Computed values

A Re-for-Sn substitution in L12 Ni3Sn (space group Pm-3m) (1 in 8) was studied in HSE06 (remark: doubtful: it includes the strain energy of another functional's geometry), where its substitution energy equals 1.59 eV. Within GGA-PBEsol, Mo2NiPd11Zn2 (space group I4/mmm, #139) is found to have a volume of 14.1 Å³/atom. Within r²SCAN, Ca2V2O7 (space group C2/m, #12) is found to have a calculated band gap of 3.61 eV. Experiment gives Ca2V2O7 (P-1) a band gap of 2.67 eV (powder, UV-visible absorption edge). MgTi2C (space group P63/mmc, #194) was studied in GGA-PBEsol, where its formation energy equals -0.51 eV/atom.